compound; symmetry; system; functional; remark; result; expt.
V2ReRu; Fm-3m; on the lattice of Ta2ReRu; PBEsol; -; calculated band-gap energy 0.00 eV; -
cubic ZrO2; -; 7.5 GPa; HSE06@PBE; -; calculated minimum direct band gap 5.723 eV; ZrO2 (monoclinic, P21/c) at ambient pressure: smallest direct gap 5.3 eV (electron energy loss spectroscopy)
Y2ScAlN4; Cm; -; PBEsol; without LO-TO splitting; top zone-centre optical mode 620 cm-1; -
TiTaSiGe; Pmmm; biaxial ε∥ = -1%, (001) plane; PBEsol; -; "density of electronic states g(E) within roughly 0.2 eV on either side of the Fermi level 0.471 states/eV per atom; ΔE vs. the undeformed cell 2.088 meV/atom; avg. in-plane stress (+ = tension) -2.055 GPa"; -
In2Te3; -; 2D slab; r²SCAN; -; work function φ 5.65 eV; -
ordered Ge0.625Sn0.375; P3m1; uniaxially strained by -3.6% along [0001], zero transverse strain; PBE; doubtful; ΔE vs. the undeformed cell 13.58 meV/atom; -
SrPbSiGeO6; Pmmm; biaxial ε∥ = +1.5%, (001) plane; PBEsol; -; "cell length a 3.823 angstrom; unit-cell edge length b 5.368 angstrom; length of lattice vector c 5.265 angstrom; density 7.555 g/cm³; average nearest-neighbor distance 2.011 angstrom; distance from oxygen to the closest atom in its first coordination shell 1.822 angstrom"; -
CaCr7O12; Im-3; -; PBE+U; -; ΔEf -2.28 eV per atom; -
BaSrCaMgGe2O8; P3m1; -; MACE-MPA-0 (machine-learned potential); -; volume per atom 14.0 Å³/atom; -
Li2GeTeO6; R3; -; revTPSS; doubtful: it includes the strain energy of another functional's geometry; ΔEf -1.60 eV per atom; -
Hf2CN; R-3m; -; PBEsol; -; "density of electronic states g(E) within roughly 0.2 eV on either side of the Fermi level 0.220 states/eV per atom; avg. Fermi velocity vF 9.104 10⁵ m/s"; -
AgReO4; I41/a; -; r²SCAN; doubtful; harmonic mean of the directional hole effective masses 2.478 m0; -
Ge2ZrTiO6; I4mm; -; PBEsol; -; harmonic mean of the directional hole effective masses 0.636 m0; -
Y2Ga2AlInN6; P1; biaxial ε∥ = -0.8%, (001) plane; PBE; -; me* 0.35 m0; -
In2GaN3; P3m1; -; r²SCAN; -; ΔEf -0.20 eV per atom; -
CuZnS2; C2/m; -; PW91; -; ΔEf -0.32 eV per atom; -